When KNaZnO2 (C2/m) is calculated with r2SCAN, averaged at 300 K, the avg. mh* is 3.38 m_0.
We ran r2SCAN+rVV10 with independent particles and r2SCAN+rVV10's gap, at long wavelengths on beta-In2Se3 (R-3m) and found that its static birefringence Δn (IPA) is 0.257 and its independent-particle refractive index in the long-wavelength limit is 3.33.
When LiVPO4 (Pnma) is calculated with r2SCAN+U, the density is 3.48 g cm⁻³ and the decomposition energy (negative if stable) is 12 meV atom⁻¹.
Measurements on TlCl (Pm-3m) find a volume of 29.68 Å³/atom (diffraction). We ran r2SCAN+rVV10 on rock-salt TlCl (Fm-3m) and found that its atomic volume is 32.2 Å3/atom.
We ran r2SCAN+rVV10 on Ta2O3I4 (C2/m) and found that its total magnetic moment per atom is 0.00 μ_B/atom.
When TlCuHgSe2 (Pnma) is calculated with r2SCAN, the density is 8.66 g cm⁻³, the decomposition energy (negative if stable) is 35 meV atom⁻¹ and the cohesive energy of the solid is 2.58 eV per atom.
We ran r2SCAN+rVV10 on Pd2Se2S (Cmc21) and found that its density is 5.19 g cm⁻³, its decomposition energy (negative if stable) is 143 meV atom⁻¹, its cohesive energy of the solid is 3.71 eV per atom and its D(EF) is 0.05 per eV per atom.
We ran r2SCAN+rVV10 on Li2NiP2 (Cmcm) and found that its total magnetic moment per atom is 0.00 μ_B/atom.
When Nb2CSb (P63/mmc) is calculated with LDA, the atomic volume is 15.2 Å3/atom.
When In2Te (I4/mmm) is calculated with r2SCAN+rVV10, from the optical spectrum, the ħω_p (Drude) is 5.47 eV.
When B2 MgAg is calculated with anisotropic Eliashberg theory in PBEsol, the anisotropic Eliashberg Tc is 0.0 K.
We ran r2SCAN on Ti2SiC MAX phase and found that its density is 4.38 g cm⁻³, its decomposition energy (negative if stable) is 34 meV atom⁻¹, its cohesive energy of the solid is 6.27 eV per atom and its D(EF) is 0.40 per eV per atom.
When cesium calcium bromide (CsCaBr3) (Pm-3m) (temperature: 300) is calculated with PET-OMAD, anharmonic (SCPH) (on a structure that the potential relaxed and DFT didn't), the static ω_min in the supercell (SCPH, ML potential, T = 300 K) is -9 1/cm, the static frequency of the softest cell-doubling mode at 300 K (SCPH, machine-learned potential) is -9 1/cm, the static-limit frequency of the softest q = 0 optical phonon (if polar) at 300 K from SCPH with a machine-learned force field is 37 1/cm, the σ^A(300 K) from SCPH using an ML potential is 0.42 and the lowest temperature of dynamical stability from SCPH with an MLIP is 420 K.
We ran r2SCAN on Na2SiAs2 (Ibam) and found that its high-frequency dielectric constant ε∞ (r2SCAN) is 7.02.
When ScMn2 (Cmcm) is calculated with r2SCAN, the formation energy from the elements is -0.13 eV per atom.
We ran r2SCAN+rVV10 with independent particles and HSE06's gap on Ca2CuZn2P3 (P63/mmc) and found that its independent-particle electronic dielectric constant is 9.64, its polarization anisotropy of the absorption onset is 0.49 eV and its abs. coeff. (589 nm) is 0.38 per μm.
We ran r2SCAN on NaHg (I4/mmm) and found that its energy width ΔE of the transparent range above the lowest plasmon resonance is 0.00 eV, its hyperbolic window width ΔE is 0.01 eV, its chroma in the L*a*b* color space is 30, its lightness in CIE L*a*b* colour space is 83, its redness (a*) is 22 and its b* value is 21.
We ran r2SCAN+rVV10 on AgIn5Te8 (P-42m) and found that its density is 5.78 g cm⁻³, its decomposition energy (negative if stable) is -9 meV atom⁻¹ and its cohesive energy of the solid is 3.00 eV per atom.
We ran anisotropic Eliashberg theory in PBEsol on YScSe2 (R-3m) and found that its anisotropic Eliashberg Tc is 6.5 K.
When Th3Si(P2O7)4 (P1) is calculated with r2SCAN, the total magnetic moment per atom is 0.00 μ_B/atom.
We ran r2SCAN on CsPd4P3 (P4/mmm) and found that its total magnetic moment per atom is 0.00 μ_B/atom.
We ran PBE on In4AsTe4I (Pmm2) and found that its total magnetic moment per atom is 0.00 μ_B/atom.
We ran r2SCAN on Pd6In2B (Fm-3m) and found that its formation energy from the elements is -0.53 eV per atom.
We ran r2SCAN on tI32-BaGe3 and found that its atomic volume is 24.6 Å3/atom.
When RbNa(IO3)2 (R3) is calculated with r2SCAN, the max. P-wave velocity VP over all directions is 3.68 km/s and the minimum sound velocity over all directions is 1.64 km/s.
When ThSe (Pm-3m) is calculated with r2SCAN+rVV10, the total magnetic moment per atom is 0.00 μ_B/atom.
We ran DD-r2SCANH with spin-orbit coupling on NaSbBr2F2 (C2/c) and found that its Eg^dir − Eg (DD-r2SCANH) is 0.06 eV.
We ran r2SCAN on ThRh3B (Pm-3m) and found that its line resistivity at 8 nm linewidth and 300 K (square cross-section, r2SCAN) is 97.1 micro-ohm cm.
When HfMoGe (P-62m) is calculated with r2SCAN, the formation energy from the elements is -0.51 eV per atom.
When AcPaPt2P2 (P-3m1) is calculated with r2SCAN, the density is 11.98 g cm⁻³, the decomposition energy (negative if stable) is -18 meV atom⁻¹, the cohesive energy of the solid is 6.05 eV per atom and the D(EF) is 0.41 per eV per atom.
When K4Ge2SiTe6 (P1) is calculated with at 0 K, PBEsol, the largest clamped electro-optic coefficient is 5.86 pm/V, the maximum clamped electro-optic figure of merit n³r is 128.7 pm/V and the maximum clamped n³r/ε (ε along the applied field) is 8.06 pm/V.
When W2O3Br4 (C2/m) is calculated with r2SCAN+rVV10, the density is 6.19 g cm⁻³, the cohesive energy of the solid is 4.84 eV per atom and the D(EF) is 0.231 per eV per atom.